Computed values

BaLu3ZrN5 (R3m); HSE06 hybrid DFT; theoretical smallest direct gap 1.28 eV
half-Heusler NbRuSb (F-43m); HSE06 hybrid DFT; theoretical smallest direct gap 2.33 eV
Rb2CrF6 (Fm-3m); r2SCAN+U; theoretical smallest direct gap 1.29 eV
CNSeI (Pnma); r2SCAN+D4; theoretical smallest direct gap 1.74 eV
Rb2AuSn (P-4m2); HSE06 hybrid DFT; theoretical smallest direct gap 1.19 eV
HfI3 (C2/m); HSE06 hybrid DFT; theoretical smallest direct gap 1.27 eV; density 5.59 g/cm3; energy above the lowest-energy combination of other phases 59 meV per atom
K2CrSe2 (Immm); HSE06 hybrid DFT; theoretical smallest direct gap 2.61 eV
WTeS (P63mc); HSE06 hybrid DFT; theoretical smallest direct gap 1.94 eV
TlBa4Cu3O8 (I4/mmm); r2SCANh; theoretical smallest direct gap 2.01 eV; density 6.72 g/cm3
CuCrSe2 (R3m); HSE06 hybrid DFT; theoretical smallest direct gap 1.72 eV
YPtSb (F-43m); DFT (PBE); theoretical smallest direct gap 0.09 eV [expt.: band gap 0.16 eV (high-temperature resistivity)]
Tl2CO3 (C2/m); HSE06 hybrid DFT; theoretical smallest direct gap 4.21 eV
NiMnF6 (R-3); DFT (PBE); theoretical smallest direct gap 1.23 eV
Sr2Lu2S5 (Amm2); HSE06 hybrid DFT; theoretical smallest direct gap 1.44 eV
Cs2PtP6 (P-31m); HSE06 hybrid DFT; theoretical smallest direct gap 0.99 eV
Ca2NBr (R-3m); HSE06 hybrid DFT; theoretical smallest direct gap 3.52 eV